{"compound": "ZrAu", "space_group": "Pm-3m", "method": "DFT-r2SCAN", "volume [Å3/atom]": 19.9}
{"compound": "CeC", "space_group": "Fm-3m", "method": "DFT-PBEsol", "volume [Å3/atom]": 16.8}
{"compound": "NiSi2", "space_group": "Fm-3m", "system": "(110) biaxial strain, ε = -0.8%", "experiment": "unstrained NiSi2 (Fm-3m): volume = 13.17 Å³/atom (diffraction)", "method": "DFT-PBE", "volume [Å3/atom]": 13.3}
{"compound": "AlBN2", "space_group": "P-6m2", "method": "PET-OMat-S+D3(BJ) (machine-learned potential)", "volume [Å3/atom]": 12.5}
{"compound": "DyNi9Si2", "space_group": "I41/amd", "method": "DFT-PBE", "volume [Å3/atom]": 12.2}
{"compound": "zinc-blende ZnS", "space_group": "F-43m", "system": "-0.5% biaxial strain in the (001) plane", "experiment": "unstrained ZnS (F-43m): volume = 19.78 Å³/atom (diffraction)", "method": "DFT-PBEsol", "volume [Å3/atom]": 19.1}
{"compound": "Ta3Nb3CN5", "space_group": "Cm", "system": "-0.8% biaxial strain in the (001) plane", "method": "MACE-MPA-0 (machine-learned potential)", "volume [Å3/atom]": 10.8}
{"compound": "Ge5Sn", "space_group": "P3m1", "method": "MS2", "volume [Å3/atom]": 24.7}
{"compound": "rock-salt InN", "system": "(001) biaxial strain, ε = +0.75%", "experiment": "unstrained InN (P63mc): volume = 15.39 Å³/atom (diffraction)", "method": "DFT-PBE", "volume [Å3/atom]": 13.2}
{"compound": "PtPdNi2", "space_group": "R3m", "method": "EAM (force field)", "volume [Å3/atom]": 13.0}
{"compound": "CdZnSe2", "space_group": "P63mc", "method": "DFT-r2SCAN", "volume [Å3/atom]": 25.6}
{"compound": "HfMo5N6", "space_group": "P-6m2", "method": "PET-MAD-S 1.6 (machine-learned potential)", "volume [Å3/atom]": 10.2}
{"compound": "CsGaOTe", "space_group": "Pmm2", "method": "MACE-MPA-0 (machine-learned potential)", "volume [Å3/atom]": 30.7}
{"compound": "ScInGa2O6", "space_group": "R3", "method": "DFT (LDA)", "volume [Å3/atom]": 10.5}
{"compound": "CrMnV2O8", "space_group": "C2/m", "method": "DFT (LDA)", "volume [Å3/atom]": 11.1}
{"compound": "AgCu3Ni2Sn2", "space_group": "Pm", "system": "(001) biaxial strain, ε = +1%", "method": "DFT-PBEsol", "volume [Å3/atom]": 14.1}